Calculated properties

1. monoclinic K2HfBr6 (space group No. 12): DFT-r2SCAN (remark: without LO-TO splitting) highest zone-center phonon 203 cm-1
2. HgRh2O4 (space group Fd-3m): PET-MAD-S 1.6 (machine-learned potential) (remark: without LO-TO splitting) highest zone-center phonon 572 cm-1
3. trigonal SrEuCu2As2 (space group No. 164), on the lattice of SrCaCu2As2: DFT-PBEsol (remark: without LO-TO splitting) highest zone-center phonon 226 cm-1
4. tetragonal SrLu2S2H4 (space group No. 139): DFT-r2SCAN (remark: without LO-TO splitting) highest zone-center phonon 1136 cm-1
5. cubic InN (space group No. 216): DFT-PBEsol (remark: without LO-TO splitting) highest zone-center phonon 451 cm-1 [lab value: InN (F-43m): highest zone-centre phonon 457 cm⁻¹ (film, Raman scattering)]
6. trigonal Mg2PbS3 (space group No. 164), +2% biaxial strain in the (0001) plane: DFT-r2SCAN (remark: without LO-TO splitting) highest zone-center phonon 339 cm-1
7. Ir2CuZn (space group P4mm), -1.5% uniaxial strain along [100]: DFT-HSE06 (remark: without LO-TO splitting) highest zone-center phonon 223 cm-1
8. Co2SbAsS2 (space group P21), +2% uniaxial strain along [001]: DFT-PBEsol (remark: without LO-TO splitting) highest zone-center phonon 380 cm-1
9. orthorhombic Si4GeSn3 (space group No. 35): DFT-PBEsol (remark: without LO-TO splitting) highest zone-center phonon 423 cm-1
10. 2H-SiC (space group No. 186), +4.5% shear strain between [1-100] and [11-20]: DFT-PBEsol (remark: without LO-TO splitting) highest zone-center phonon 827 cm-1 [lab value: unstrained SiC (3-layer polytype, F-43m): highest zone-centre phonon 795 cm⁻¹ (Raman)]
11. orthorhombic Fe5Ga (space group No. 65): DFT-r2SCAN (remark: without LO-TO splitting) highest zone-center phonon 301 cm-1
12. cubic MgRhZnGa (space group No. 216): DFT-HSE06 (remark: without LO-TO splitting) highest zone-center phonon 291 cm-1
13. K2Li2Cd2Se3S (space group C2): DFT-r2SCAN (remark: without LO-TO splitting) highest zone-center phonon 352 cm-1
14. Al2In (space group Pmmn): DFT-PBEsol (remark: without LO-TO splitting) highest zone-center phonon 267 cm-1
15. monoclinic NaAl2S3I (space group No. 8), -2.25% biaxial strain in the (001) plane, other dimensions held: DFT-r2SCAN (remark: without LO-TO splitting) highest zone-center phonon 499 cm-1
16. tetragonal Cu3Sc3SiSe8 (space group No. 81), -1.2% biaxial strain in the (001) plane: DFT-HSE06 (remark: without LO-TO splitting) highest zone-center phonon 421 cm-1
17. trigonal InGa4AlP6 (space group No. 156): DFT-PBEsol (remark: without LO-TO splitting) highest zone-center phonon 454 cm-1
18. Ta3NbV2N6 (space group P-6): PET-OMAD-S (machine-learned potential) (remark: without LO-TO splitting) highest zone-center phonon 696 cm-1
19. tetragonal PbTe (space group No. 136), on the lattice of HgTe: PET-MAD-S 1.6+D3(BJ) (machine-learned potential) (remark: without LO-TO splitting) highest zone-center phonon 184 cm-1 [lab value: unstrained PbTe (rocksalt, Fm-3m): highest zone-centre phonon 25.81 cm⁻¹ (single crystal, 100 K, inelastic neutron scattering)]
20. rhombohedral Zn2STe (space group No. 160), +1.8% shear strain between [0001] and [1-100]: DFT-HSE06 (remark: without LO-TO splitting) highest zone-center phonon 324 cm-1
21. tetragonal Ni2AgZn (space group No. 123), at 6 GPa: DFT-PBEsol (remark: without LO-TO splitting) highest zone-center phonon 275 cm-1
22. hexagonal BaPt3Cu2 (space group No. 191): PET-OMat-S (machine-learned potential) (remark: without LO-TO splitting) highest zone-center phonon 231 cm-1
23. tetragonal MoPt3Al2 (space group No. 123), on the lattice of MoRh3Al2: BEEF-vdW (remark: without LO-TO splitting) highest zone-center phonon 359 cm-1
24. tetragonal Fe2CuAl3 (space group No. 123), +0.75% uniaxial strain along [110]: DFT-r2SCAN (remark: doubtful: the cells may be in different spin or electronic states, so their differences needn't come from the stated change; without LO-TO splitting) highest zone-center phonon 369 cm-1
25. monoclinic Nb2Mo4IrPt (space group No. 6): PET-OMAD-S (machine-learned potential) (remark: without LO-TO splitting) highest zone-center phonon 279 cm-1
26. tetragonal Ga2AlN3 (space group No. 119), -0.8% uniaxial strain along [110]: DFT-r2SCAN (remark: without LO-TO splitting) highest zone-center phonon 759 cm-1
27. CsCl-type RuAl: DFT-PBEsol (remark: without LO-TO splitting) highest zone-center phonon 323 cm-1
28. TiAuAl (space group Immm): EAM (force field) (remark: without LO-TO splitting) highest zone-center phonon 283 cm-1
29. cubic GeSi5N8 (space group No. 216), -1.6% uniaxial strain along [111]: DFT-PBEsol (remark: without LO-TO splitting) highest zone-center phonon 978 cm-1
30. B2 TiCo: PET-OMat-S (machine-learned potential) (remark: without LO-TO splitting) highest zone-center phonon 218 cm-1
31. monoclinic Pt2AgAu (space group No. 10), -1% biaxial strain in the (001) plane: DFT-r2SCAN (remark: without LO-TO splitting) highest zone-center phonon 205 cm-1
32. monoclinic Na2HgBr3Cl (space group No. 8): DFT-PBEsol (remark: without LO-TO splitting) highest zone-center phonon 250 cm-1